{"compound": "Pu2Pt", "space_group": "Pnma, #62", "method": "DFT (PBEsol)", "cell parameter a [Å]": 7.296, "b-axis length [Å]": 4.111, "c lattice constant [Å]": 9.225, "density [g cm⁻³]": 16.40, "⟨dNN⟩ [Å]": 2.903, "shortest interatomic contact [Å]": 2.891}
{"compound": "HfZrSn2Se8", "space_group": "P-3m1, #164", "system": "point defect As_Se (site 2 of 4), 1-in-24 replacement", "method": "r2SCAN+D3(BJ)", "cell parameter a [Å]": 3.784, "c lattice constant [Å]": 24.94, "mean dopant–neighbour distance over the 3 closest atoms [Å]": 2.718, "volume change per atom [%]": -0.159}
{"compound": "Ti2Nb4CN5", "space_group": "P1, #1", "method": "r2SCAN meta-GGA", "cell parameter a [Å]": 4.361, "b-axis length [Å]": 5.363, "c lattice constant [Å]": 6.188}
{"compound": "epsilon-indium sulfide", "system": "point defect Ti_In, 1-in-16 replacement", "method": "r2SCAN meta-GGA", "cell parameter a [Å]": 6.584, "c lattice constant [Å]": 17.67, "volume change per atom [%]": -0.861}
{"compound": "Sr4In2Ga", "space_group": "R-3m, #166", "method": "r2SCAN meta-GGA", "cell parameter a [Å]": 5.662, "c lattice constant [Å]": 27.98, "density [g cm⁻³]": 4.168, "⟨dNN⟩ [Å]": 3.420, "shortest interatomic contact [Å]": 3.411}
{"compound": "Ti6AuGa5", "space_group": "Immm, #71", "method": "r2SCAN meta-GGA", "cell parameter a [Å]": 3.966, "b-axis length [Å]": 7.943, "c lattice constant [Å]": 11.91}
{"compound": "In6ReO12", "space_group": "R-3, #148", "method": "r2SCAN meta-GGA", "cell parameter a [Å]": 9.528, "c lattice constant [Å]": 8.928, "expt.": "a = 9.492, c = 8.933 Å (single crystal, single-crystal X-ray diffraction)"}
{"compound": "Hf5Ge3", "space_group": "P6_3/mcm, #193", "system": "point defect Ti_Hf (15-fold site), 1-in-20 replacement", "method": "r2SCAN meta-GGA", "cell parameter a [Å]": 7.945, "c lattice constant [Å]": 5.529, "mean dopant–neighbour distance over the 15 closest atoms [Å]": 3.188, "volume change per atom [%]": -0.547}
{"compound": "TaVO5", "space_group": "Pnma, #62", "system": "point defect Ru_V, 1-in-4 replacement", "method": "r2SCAN meta-GGA", "cell parameter a [Å]": 11.89, "b-axis length [Å]": 5.561, "c lattice constant [Å]": 7.023, "mean dopant–neighbour distance over the 4 closest atoms [Å]": 1.792, "volume change per atom [%]": 0.828}
{"compound": "TiIr2Al", "space_group": "I4/mmm, #139", "method": "r2SCAN meta-GGA", "cell parameter a [Å]": 4.108, "c lattice constant [Å]": 6.747}
{"compound": "Sr6N2BiSb", "space_group": "Fm-3m, #225", "method": "r2SCAN meta-GGA", "cell parameter a [Å]": 10.43}
{"compound": "Ta2Nb2RuCo7", "space_group": "C2/m", "method": "DFT (PBEsol)", "cell parameter a [Å]": 8.291, "b-axis length [Å]": 4.724, "c lattice constant [Å]": 8.178}